Calculated properties

| Crystal | Symmetry | Case | Method | Remark | Calculated bandgap [eV] | expt. |
|---|---|---|---|---|---|---|
| NiS | Fm-3m, no. 225 | +0.5% (001) biaxial strain | revPBE | - | 0.00 | unstrained NiS (hexagonal NiAs-type, low-temperature phase, P63/mmc): band gap 0.15 eV (single crystal, optical reflectivity) |
| rock-salt GeS | - | - | HSEsol | doubtful: the step to a band edge, which was taken from another method's bands, may not hold here | 0.00 | GeS (orthorhombic, Pnma): band gap 1.65 eV (direct) |
| GeSnS2Se2 | - | sheet, -2.4% uniaxial strain along a shortest lattice vector | HSEsol | - | 0.85 | - |
| Ga4S3Te3 | C2/m | at 3 GPa | LDA | - | 0.00 | - |
| cristobalite-type BAsO4 | I-4 | -1.5% biaxial strain in the (001) plane | HSE06@PBE | - | 6.36 | - |
| cubic LaAlO₃ | Pm-3m, no. 221 | -1.5% (110) biaxial strain | GW (G₀W₀@PBEsol) | - | 4.80 | unstrained LaAlO3 (amorphous): band gap 5.6 eV |
| Sr₂NCl | R-3m, no. 166 | - | PW91 | - | 1.93 | - |
| CuGaW2O8 | P2 | - | PBE | - | 0.54 | - |
| MgScCH | P4/mmm | - | PBE | - | 0.00 | - |
| MoSTe | P-3m1, no. 164 | - | GW (G₀W₀@LDA) | - | 0.57 | - |
| Ni2SeTe | P-6m2 | - | PBEsol | - | 0.00 | - |
| Al₃AsSb₂ | P3m1, no. 156 | - | r2SCAN | - | 0.83 | - |
| Hg₂GeSe₄ | C2, no. 5 | - | PBE0@PBE | - | 1.73 | Hg2GeSe4 (I-4): band gap 1.17 eV (powder, UV-vis diffuse reflectance) |
| ordered W₀.₅Mo₀.₅ | Cmme, no. 67 | +1.5% (001) biaxial strain | PBEsol | - | 0.00 | - |
| Ga₄PAs₂Sb | Amm2, no. 38 | in the unit cell of In₄PAs₂Sb | PBEsol | - | 0.00 | - |
| hexagonal Gd₂O₃ | P-3m1, no. 164 | - | HSE03 | - | 5.04 | Gd2O3 (Ia-3): band gap 5.2 eV |